Calculated properties

## Ba3Si4B4O17 (P1), compare: mixture
BEEF-vdW results
energy of formation ΔE_f at the BEEF-vdW level: -2.796 eV atom⁻¹
formation energy uncertainty from the BEEF-vdW ensemble: 0.230 eV atom⁻¹
ensemble uncertainty of the reaction energy for formation from the competing phases: 3 meV atom⁻¹
fraction of ensemble samples in which its formation from the competing phases is energetically favourable: 0.0 %

## chalcopyrite CuBSe2 (I-42d), compare: mixture
BEEF-vdW results
energy of formation ΔE_f at the BEEF-vdW level: -0.090 eV atom⁻¹
formation energy uncertainty from the BEEF-vdW ensemble: 0.057 eV atom⁻¹
ensemble uncertainty of the reaction energy for formation from the competing phases: 20 meV atom⁻¹
fraction of ensemble samples in which its formation from the competing phases is energetically favourable: 0.0 %

## NbHfSe₄ (R3m, no. 160), compare: mixture
BEEF-vdW results
energy of formation ΔE_f at the BEEF-vdW level: -1.036 eV atom⁻¹
formation energy uncertainty from the BEEF-vdW ensemble: 0.101 eV atom⁻¹
ensemble uncertainty of the reaction energy for formation from the competing phases: 4 meV atom⁻¹
fraction of ensemble samples in which its formation from the competing phases is energetically favourable: 0.0 %

## Ta₃B₄C (P6₃/mmc, no. 194), compare: mixture
BEEF-vdW results
energy of formation ΔE_f at the BEEF-vdW level: -0.649 eV atom⁻¹
formation energy uncertainty from the BEEF-vdW ensemble: 0.122 eV atom⁻¹
ensemble uncertainty of the reaction energy for formation from the competing phases: 29 meV atom⁻¹
fraction of ensemble samples in which its formation from the competing phases is energetically favourable: 26 %

## CoSc₂ (I4/mcm, no. 140), compare: mixture
BEEF-vdW results
energy of formation ΔE_f at the BEEF-vdW level: -0.243 eV atom⁻¹
formation energy uncertainty from the BEEF-vdW ensemble: 0.096 eV atom⁻¹
ensemble uncertainty of the reaction energy for formation from the competing phases: 27 meV atom⁻¹
fraction of ensemble samples in which its formation from the competing phases is energetically favourable: 42 %
experiment: formation enthalpy -80.09 kJ/mol (powder, direct synthesis calorimetry)

## rock-salt zirconium monosulfide (Fm3̄m, no. 225), compare: structure
BEEF-vdW results
energy of formation ΔE_f at the BEEF-vdW level: -1.337 eV atom⁻¹
formation energy uncertainty from the BEEF-vdW ensemble: 0.184 eV atom⁻¹
ensemble standard deviation of the energy relative to the lower-energy structure reported in its trial: 32 meV atom⁻¹
proportion of the ensemble in which it is energetically favoured over the lower-lying structure from its trial report: 0.0 %

## Ti2Ta3C3N2 (I4/mmm), compare: mixture
BEEF-vdW results
energy of formation ΔE_f at the BEEF-vdW level: -0.967 eV atom⁻¹
formation energy uncertainty from the BEEF-vdW ensemble: 0.179 eV atom⁻¹
ensemble uncertainty of the reaction energy for formation from the competing phases: 8 meV atom⁻¹
fraction of ensemble samples in which its formation from the competing phases is energetically favourable: 0.0 %

## δ-dinickel silicide, compare: elements
BEEF-vdW results
energy of formation ΔE_f at the BEEF-vdW level: -0.516 eV atom⁻¹
formation energy uncertainty from the BEEF-vdW ensemble: 0.140 eV atom⁻¹
experiment: formation enthalpy -33.6 kcal/mol (298 K)

## PtRaO₃ (P6₃mc, no. 186), compare: elements
BEEF-vdW results
energy of formation ΔE_f at the BEEF-vdW level: -1.496 eV atom⁻¹
formation energy uncertainty from the BEEF-vdW ensemble: 0.214 eV atom⁻¹

## Ni₄Hf₃Tb (Pmm2, no. 25), compare: mixture
BEEF-vdW results
energy of formation ΔE_f at the BEEF-vdW level: -0.455 eV atom⁻¹
formation energy uncertainty from the BEEF-vdW ensemble: 0.074 eV atom⁻¹
ensemble uncertainty of the reaction energy for formation from the competing phases: 3 meV atom⁻¹
fraction of ensemble samples in which its formation from the competing phases is energetically favourable: 0.0 %

## Li₂SiTeO₆ (R3, no. 146), compare: mixture
BEEF-vdW results
energy of formation ΔE_f at the BEEF-vdW level: -1.871 eV atom⁻¹
formation energy uncertainty from the BEEF-vdW ensemble: 0.176 eV atom⁻¹
ensemble uncertainty of the reaction energy for formation from the competing phases: 27 meV atom⁻¹
fraction of ensemble samples in which its formation from the competing phases is energetically favourable: 1 %

## Al₂PtLi (Fm3̄m, no. 225), compare: elements
BEEF-vdW results
energy of formation ΔE_f at the BEEF-vdW level: -0.782 eV atom⁻¹
formation energy uncertainty from the BEEF-vdW ensemble: 0.134 eV atom⁻¹